hexagonal manganese selenide MnSe2 (#194) by DFT-HSE06 (remark: not the ground state) -> computed band-gap energy 0.00 eV
orthorhombic ZnCaLi2Rb2Se4 (#21), applied [010]–[001] shear of +1.12% by PBE0 -> computed band-gap energy 3.71 eV
orthorhombic intermetallic Co4CuAgAl2 (#65), +4.5% equibiaxial strain in (001) by optB88-vdW -> computed band-gap energy 0.00 eV
monoclinic PtSeS (#10) by HSE06+D3(BJ) -> computed band-gap energy 0.58 eV
orthorhombic indium gallium telluride InGaTe5 (#36) by r2SCAN+D3(BJ) -> computed band-gap energy 0.98 eV
orthorhombic cesium gold cadmium selenide CsAuCdSe2 (#67), +1.5% (001) biaxial strain, out-of-plane dimension fixed by DFT-HSE06 -> computed band-gap energy 2.68 eV
YSc2AlN4 (R-3m), +1.6% biaxial strain in the (10-10) plane, other dimensions held by WC -> computed band-gap energy 0.19 eV
B3As2Sb (I-4m2), +2% biaxial strain in the (001) plane by evGW0@r2SCAN -> computed band-gap energy 1.24 eV
tetragonal francium lithium mercury sulfide FrLiHgS2 (#119), applied [110]–[001] shear of +2.25% by Hartree-Fock -> computed band-gap energy 8.16 eV
CsCl-type AlCo, +3% equibiaxial strain in (111) by HSE03 -> computed band-gap energy 0.00 eV; vs measured: unstrained AlCo (Pm-3m): band gap = 0 eV (metallic, no gap)
pyrochlore Ti2Lu2O7, +0.5% equibiaxial strain in (001) by DD-RSH-CAM+SOC -> computed band-gap energy 5.45 eV
monoclinic silver chromium indium oxide Ag2CrInO4 (#12) by GW (G0W0 from r2SCAN) (remark: not the ground state) -> computed band-gap energy 1.72 eV
delta-AuSn (P63/mmc), +1% uniaxial strain along [1-100] by HISS -> computed band-gap energy 0.00 eV; vs measured: unstrained AuSn (B8_1, P63/mmc): band gap = 0 eV (a metal, no gap)
ScZn3InO6 (R3m), at 2 GPa by SCAN+rVV10 -> computed band-gap energy 1.76 eV
ZrO2 (Pca21), +1% biaxial strain in the (010) plane, other dimensions held by DSH -> computed band-gap energy 6.44 eV; vs measured: unstrained ZrO2 (P21/c): band gap = 5.5 eV
zinc blende CdSe by DFT-PBEsol -> computed band-gap energy 0.47 eV; vs measured: band gap = 1.7 eV (zincblende, 300 K)
monoclinic intermetallic Sr2MgAlIn2 (#8), +1.5% [010] uniaxial strain by r2SCAN+D3(BJ) -> computed band-gap energy 0.00 eV
tetragonal Ti3TaC2N2 (#139) by rev-vdW-DF2 -> computed band-gap energy 0.00 eV
tetragonal TiW3CN3 (#99) by r2SCAN+SOC -> computed band-gap energy 0.00 eV
TiMnRhGe (F-43m) by HISS -> computed band-gap energy 1.25 eV
monoclinic Ga2GeTe4 (#12) by TM -> computed band-gap energy 0.00 eV
hexagonal lanthanum gallium aluminum germanide La2GaAl2Ge (#187), +0.5% equibiaxial strain in (0001) by DFT-HSE06 -> computed band-gap energy 0.00 eV
rhombohedral tantalum titanium germanide Ta2Ti3Ge (#166) by DFT-HSE06 -> computed band-gap energy 0.00 eV
rhombohedral vanadium niobium molybdenum phosphide VNbMoP3 (#146) by LAK -> computed band-gap energy 0.00 eV
SrPdSb (P-6m2), +3% uniaxial strain along [1-100], other dimensions held by DFT-HSE06 -> computed band-gap energy 0.00 eV
tetragonal intermetallic Ti2Mo (#139) by DFT-r2SCAN -> computed band-gap energy 0.00 eV
tetragonal beryllium indium aluminum selenide BeInAlSe4 (#82) by DD-r2SCANH -> computed band-gap energy 2.98 eV
tetragonal rubidium silver chloride Rb2AgCl7 (#139) by GW (G0W0 from HSE06) -> computed band-gap energy 2.81 eV
BaCu2HfS4 (I222), +2.4% uniaxial strain along [100], other dimensions held by GLLB-SC -> computed band-gap energy 3.05 eV
Cd2Zn2STe3 (Pm), on the lattice of Hg2Zn2STe3 by r2SCAN+rVV10 -> computed band-gap energy 0.37 eV
YScSn (P4/nmm) by HSEsol -> computed band-gap energy 0.00 eV
orthorhombic intermetallic Ir2RhCo2 (#63) by DFT-HSE06 (remark: doubtful: the cell isn't fully relaxed) -> computed band-gap energy 0.00 eV